DFT (PBE) run on NiAl (R-3m), (10-10) surface, 3.9 Å film finished: average nearest-neighbor distance = 2.397 Å, vertical distance between the film's topmost and bottommost nuclei = 2.672 Å, shortest interatomic contact = 2.369 Å
rev-vdW-DF2 run on ordered In0.5Ga0.5Se (P4/mmm), Si substituting for Ga (Si_Ga), 25% Si substitution finished: average DOS within approximately ±0.4 eV of the Fermi level = 0.358 states/eV per atom
PET-OMat-S (machine-learned potential) run on Ti2ZrCN2 (I4mm), (110) surface, 8.7 Å film finished: surface energy γ = 1.14 J/m2
DFT (PBEsol) run on ordered GaSe0.5S0.5 (Pmn21), (100)-oriented surface, slab thickness = 7.5 Å finished: electron affinity χ = 4.45 eV
PBE+D3(BJ) run on ordered GaSe0.625S0.375 (P3m1), neutral vacant Ga site (Va_Ga) (site 1 of 8), 48-atom host supercell, chemical potentials taken from the elemental phases finished: E_form = 3.26 eV
DFT (PBE) run on ordered Mg0.5Zn0.5O (P3m1), (11-20)-oriented surface, slab thickness = 8.2 Å finished: ionization potential = 5.61 eV
DFT-LDA run on MgTe (Fm-3m), (001) surface, 11.9 Å film (remark: doubtful: it includes the strain energy of another functional's geometry) finished: surface energy γ = 0.41 J/m2
PBE+D3(BJ) run on MgZn3O4 (R3m), (11-20) surface, 8.1 Å film finished: electron affinity χ = 4.14 eV
MACE-MPA-0+D3(BJ) (machine-learned potential) run on CdCl2 (R-3m), neutral Cl vacancy, 48-atom cell, Cd-rich finished: E_form = 0.83 eV
DFT (PBEsol) run on CuNb (P63/mmc), (10-10)-oriented surface, slab thickness = 10.3 Å finished: theoretical band gap = 0.00 eV
DFT (PBEsol) run on WCoP (Pnma), (010)-oriented surface, slab thickness = 7.5 Å (remark: doubtful: it includes the strain energy of another functional's geometry) finished: surface energy γ = 2.87 J/m2
PBE+D3 run on BaAg2Se2 (I4/mmm), neutral Ag interstitial, 25-atom cell, from the pure elements (remark: doubtful: it includes the strain energy of another functional's geometry) finished: E_form = 2.25 eV
DFT (PBEsol) run on γ′-Co3Nb finished: formation energy from the elements = -0.22 eV per atom [lab value: Co3Nb (phase not stated): formation enthalpy = -14.1 kcal/mol (298 K)]
DFT (PBE) run on Ca2Mg2HfScGe4 (Amm2) finished: theoretical band gap = 0.00 eV
AM05 run on zirconium carbosulfide MAX phase (P63/mmc) finished: average DOS within approximately ±0.4 eV of the Fermi level = 0.236 states/eV per atom
DFT-LDA run on ordered AlSe0.5S0.5 (R3m), neutral vacant Al site (Va_Al) (next to 1 Al and 3 Se), 28-atom host supercell, chemical potentials taken from the elemental phases (remark: doubtful: it includes the strain energy of another functional's geometry) finished: E_form = 2.78 eV
hybrid DFT (HSE06) run on TiMoTe4, sheet finished: theoretical band gap = 0.00 eV
DFT (PBEsol) run on Ta2ScLuO8 (P2), neutral vacant Ta site (Va_Ta) (site 1 of 2), calculated in a cell of 24 atoms (remark: doubtful) finished: total spin moment ms of the cell = 2.405 Bohr magnetons, largest atomic spin magnetic moment = 0.557 Bohr magnetons
DFT (PBE) run on LaSbTe (P4/nmm) finished: mean atomic volume = 31.4 Å3/atom
PBE+D3(BJ) run on ordered SnSe0.25S0.75Te, ultrathin sheet finished: formation energy from the elements = -0.12 eV per atom
DFT (PBEsol) run on silver sulfide (Ag2S) (Cmcm), neutral S on the Ag site (S_Ag) (3-fold site), -1% biaxial strain in the (001) plane, 24-atom supercell finished: mean outward NN displacement Δr around the defect = -0.034 Å, maximum displacement of a host atom from its unrelaxed position = 0.285 Å
DFT (PBE) run on monoclinic tungsten diphosphide, (100)-oriented surface, slab thickness = 14.9 Å finished: average nearest-neighbor distance = 2.416 Å, vertical distance between the film's topmost and bottommost nuclei = 13.23 Å, shortest interatomic contact = 2.215 Å
MS2 run on aluminum arsenide (AlAs), (110)-oriented surface, slab thickness = 14.1 Å (remark: doubtful: it includes the strain energy of another functional's geometry) finished: surface energy γ = 0.90 J/m2
DFT (PBEsol) run on ZrSiC2 (P63mc), (11-20) surface, 8.4 Å film finished: average nearest-neighbor distance = 1.908 Å, vertical distance between the film's topmost and bottommost nuclei = 7.037 Å, shortest interatomic contact = 1.782 Å
revPBE+D3(BJ) run on ordered Sb2S2.5Se0.5 (Cm) finished: theoretical band gap = 0.26 eV
DFT (PBE) run on NiCoFe2 (I4/mmm) finished: mean atomic volume = 11.4 Å3/atom
LAK run on ScIn3N4 (Pm-3m) finished: theoretical band gap = 0.79 eV
HSE03 run on lithium bismuthide (Li3Bi), (0001) surface slab, t ≈ 8 Å, outermost Li atoms replaced with K finished: theoretical band gap = 0.00 eV
DFT-LDA run on BiSbSeTe2 (R3m), sheet, 1 layer (remark: doubtful) finished: ionization potential = 5.20 eV
PET-OMat-S (machine-learned potential) run on ZnCu6 (C2/m), (100)-oriented surface, slab thickness = 10.3 Å finished: surface energy γ = 1.64 J/m2
revTPSS run on NiRuSi4 (P4/mmm), Au substituting for Ru (Au_Ru), 1 out of 4 (remark: doubtful: it includes the strain energy of another functional's geometry) finished: substitution energy = 1.38 eV
HSE06@PBE run on orthorhombic silver indium sulfide, (100)-oriented surface, slab thickness = 10.5 Å finished: theoretical smallest valence-to-conduction band gap at the same k-point = 1.865 eV [lab value: bulk AgInS2 (Pna21): band gap = 2.01 eV (10 K, photoluminescence)]